MnFe2CoNi8 in Pmm2, +1.6% biaxial strain in the (010) plane | PBE | maximum distance from Co to its first-shell neighbors: 2.580 Å | (010) out-of-plane strain: -1.745 %
SrMg in Pm-3m, on the lattice of SrCd | PBE+D3(BJ) | density of states N(E) averaged over approximately EF ± 0.2 eV: 0.794 states/eV per atom | average vF: 4.813 10⁵ m/s
CaO₆PbZr₂ in I4̄2m | PBEsol | wavenumber of the lowest-lying optical phonon at the Brillouin zone centre (negative if imaginary): -138.5 cm-1
KNbO3 in Amm2, +0.75% shear strain between [100] and [010] | PBE | strain energy per atom: 0.197 meV per atom | τ_shear: 0.625 GPa
MoS₄Zr in P6̄m2 | rev-vdW-DF2 | enthalpy of formation: -1.19 eV atom⁻¹
AsCd₂Cl in P3m1, (0001)-plane biaxial strain: +2.4% | PW91 | volume: 31.5 Å³/atom
LiMn₃O₆Rb in C2 | PBEsol | magnetic moment: 0.45 μB/atom
CN₂VZr₂ in P3̄m1, lattice fixed to that of Ti₂VCN₂ | SCAN (remark: doubtful) | density of states N(E) averaged over approximately EF ± 0.2 eV: 0.321 states/eV per atom
1T-Se₂Sn, uniaxial [11̄00] strain of -2% | rev-vdW-DF2 | strain energy per atom: 2.823 meV per atom | σ_uniaxial (tensile > 0): -1.687 GPa
delafossite CuScO2 in R-3m, at 6 GPa | LAK | density of states N(E) averaged over approximately EF ± 0.2 eV: 0.958 states/eV per atom | average vF: 1.536 10⁵ m/s
CaO₆PbTi₂ in Pmm2 | WC (remark: doubtful: it includes the strain energy of another functional's geometry) | enthalpy of formation: -2.98 eV atom⁻¹
Br₂ClPSc₂ in Pmmm, (010)-plane biaxial strain: +2% | PBE | maximum distance from Cl to its first-shell neighbors: 2.642 Å | (010) out-of-plane strain: -0.528 %
AlGa₂N₃ in P3m1 | HSE06 | calculated Eg (direct): 3.656 eV [expt.: AlGa2N3 (alloy, P63mc): band gap = 4.09 eV (film, photoluminescence peak)]
Al₂As₂CsLa in Pm | PBE | conduction-band effective mass: 0.59 m0
NaCl-type AgCl | revPBE (remark: without LO-TO splitting) | top zone-centre optical mode: 72 cm-1 [expt.: highest zone-centre phonon = 119 cm⁻¹ (25 K, far-infrared reflection)]
Li2O in Fm-3m, -2% biaxial strain in the (111) plane | HSE06@PBE | calculated energy band gap: 6.71 eV [expt.: unstrained Li2O (Fm-3m): band gap = 8.0 eV (single crystal)]
Ni₃PdSi₄ in Pm, (100)-plane biaxial strain: +2% | PBE (remark: doubtful) | strain energy per atom: 6.099 meV per atom
antifluorite Na₂Te | HSE06 | calculated Eg (direct): 2.799 eV
MgO₃Zn₂ in I4̄m2, (001)-plane biaxial strain: -2.4% | SevenNet-l3i5 (machine-learned potential) | wavenumber of the lowest-lying optical phonon at the Brillouin zone centre (negative if imaginary): 111.4 cm-1
GaGeOSc in R3̄m, lattice fixed to that of ScAlGeO | LAK | density of states N(E) averaged over approximately EF ± 0.2 eV: 0.095 states/eV per atom
lucabindiite (As₄ClKO₆) | HSE06@PBE | calculated energy band gap: 4.39 eV
H₆Hf₃O₄Pb in Fm3̄m, at a pressure of 12 GPa | PET-OMat-S+D3(BJ) (machine-learned potential) | volume: 9.7 Å³/atom
MoN₂Ti in P3̄m1, P3̄m1 ordered phase, 62% dissimilar pairs | PW91 (remark: doubtful: it includes the strain energy of another functional's geometry) | E − E(Cc ordering): -2.161 meV per atom
O₃TiV in R3c, (101̄0)-plane biaxial strain: +2% | PBE | magnetic moment: 0.00 μB/atom
CuPt-ordered AsGa₂P, (112̄0)-plane biaxial strain: -1.5% | GFN1-xTB (tight binding) (remark: without LO-TO splitting) | top zone-centre optical mode: 319 cm-1
Ge₂Si₂Ti₃Zr in Pm | r2SCAN | enthalpy of formation: -0.75 eV atom⁻¹
Hf₂LaO₈Ta in I4̄ | MACE-MPA-0 (machine-learned potential) | volume: 12.6 Å³/atom
Bi₂BrIO₂ in P4mm | B3LYP | calculated energy band gap: 2.81 eV [expt.: Bi2BrIO2 (alloy, P4/nmm): band gap = 1.81 eV (diffuse-reflectance absorption edge)]
Al₃AsB₃N₅ in Amm2 | PET-OMAD-S (machine-learned potential) | wavenumber of the lowest-lying optical phonon at the Brillouin zone centre (negative if imaginary): -259.6 cm-1
Cd₃In₂ in P3̄m1 | LDA | calculated energy band gap: 0.00 eV
Hf2ZrTi2N5 in Imm2, -0.8% biaxial strain in the (100) plane | r2SCAN | maximum distance from Ti to its first-shell neighbors: 2.217 Å | (100) out-of-plane strain: 0.503 %
cubic Si₂Sr, (111)-plane biaxial strain: -1.5% | PET-OMat-S (machine-learned potential) | strain energy per atom: 4.377 meV per atom | mean in-plane normal stress in the tension-positive convention: -2.000 GPa